Cs2MnF6 (Fm-3m): calculated and measured properties

### Lattice constant a
| source | value | notes |
|---|---|---|
| PBEsol | 8.882 Å | calculated |
| measured | 8.92 Å | K2PtCl6 type |
| measured | 8.972 Å | powder, experimental value quoted from Hoppe and Hofmann |

### Density
| source | value | notes |
|---|---|---|
| r2SCAN+U | 4.03 g/cm³ | calculated |
| r2SCAN | 4.04 g/cm³ | calculated |
| PBEsol | 4.121 g/cm³ | calculated |
| r2SCAN+rVV10 | 4.22 g/cm³ | calculated |
| PBE | 3.75 g/cm³ | calculated |
| r2SCAN+U+rVV10 | 4.21 g/cm³ | calculated |
| measured | 4.068 g/cm³ | K2PtCl6 type, X-ray density |

### Highest zone-center phonon (calculated without LO-TO splitting)
| source | value | notes |
|---|---|---|
| r2SCAN+U | 614 cm⁻¹ | calculated |
| measured | 619 cm⁻¹ | powder, infrared absorption in Nujol mull |